SevenNet-0 (machine-learned potential) predicts that Ru4Cu3O12 [Im-3] has a Voigt–Reuss–Hill shear modulus of 53.15 GPa, an E_Hill of 147.2 GPa, a C11 of 313.5 GPa, a C12 of 162.8 GPa, a C44 of 41.93 GPa and a ν (Hill average) of 0.385.
vdW-DF2 gives Zn incorporated on the Fe sublattice (Zn_Fe) in FePdNi2N [P4/mmm] (sublattice concentration 1/6) a near-Fermi-level density of states (DOS, window half-width ≈ 0.4 eV) of 0.992 states/eV per atom, a spin polarization around the Fermi energy of -34.83 %, a total magnetic moment per cell of 18.3 Bohr magnetons and a maximum atom-resolved spin moment of 2.639 Bohr magnetons.
HSE06@PBE predicts that ε-indium(II) selenide has a theoretical E_gap of 1.02 eV. Measurements on it find a band gap of 1.31 eV (4 K, near-band-edge photoluminescence peak).
r2SCAN predicts that a neutral Te-on-Hg antisite defect (Te_Hg) in KNaHgTe2 [I-4m2] (25-atom host supercell, chemical potentials taken from the elemental phases) has a defect formation energy of 0.93 eV.
HSE06 gives neutral interstitial Li (Li_i) in ordered Mg0.2Cd0.4Zn0.4O [I-4m2] (50-atom host supercell) a theoretical largest spacing between adjacent energy levels near the Fermi level of 1.861 eV and a theoretical E_gap (HOMO-LUMO) of 0.000 eV.
HSE06 gives BeZn4S5 [R3m] a m_e* of 0.22 m₀.
AM05 gives CdWSe4 [Pnc2] a near-Fermi-level density of states (DOS, window half-width ≈ 0.4 eV) of 0.409 states/eV per atom.
r2SCAN predicts that a (10-10) slab of La3Rh2NiSn3 [P-62m] (film 12.9 angstroms in thickness) has a theoretical E_gap of 0.00 eV.